Computed values

| formula | symmetry | system | functional | result | experiment |
|---|---|---|---|---|---|
| Ti$_2$MoGe$_6$ | C222, #21 | keeping the V$_2$MoGe$_6$ lattice | r²SCAN | Debye temperature (elastic) 547.4 K | - |
| CdSn4Se5 | I4/m | - | LAK | calculated energy band gap 0.69 eV | - |
| Ti$_4$C$_3$Sb | R$\bar{3}$m, #166 | - | r²SCAN | volume per atom 12.6 Å³ per atom | - |
| BiTe | Fm$\bar{3}$m, #225 | - | PET-MAD-S 1.6 (machine-learned potential) | formation enthalpy -0.07 eV per atom | BiTe (P-3m1): formation enthalpy -34 kJ/mol (298 K, EMF of concentration cells) |
| manganese copper tin sulfide Mn2CuSnS4 | I-42m, No. 121 | keeping the Mn2AgSnS4 lattice | vdW-DF-C09 | mean density of states in a window of roughly ±0.2 eV centred on E$_F$ 0.502 states/eV per atom; maximum spin magnetic moment on a single atom 3.993 Bohr magnetons | - |
| Cu$_2$MnGeS$_4$ | I$\bar{4}$2m, #121 | biaxial ε$_∥$ = +1%, (001) plane | r²SCAN | calculated energy band gap 0.64 eV | unstrained Cu2MnGeS4 (Pmn21): band gap 2.21 eV |
| Zr$_5$In$_2$Sn | I4/mmm, #139 | keeping the Ti$_5$In$_2$Sn lattice | r²SCAN | nearest-neighbor distance averaged over all atoms 2.944 Å; average of the 12 shortest interatomic distances from the Zr site 2.967 Å | - |
| W$_2$Ru$_5$Ni | Amm2, #38 | biaxial ε$_∥$ = -1%, (001) plane | r2SCAN+SOC | mean density of states in a window of roughly ±0.2 eV centred on E$_F$ 0.623 states/eV per atom | - |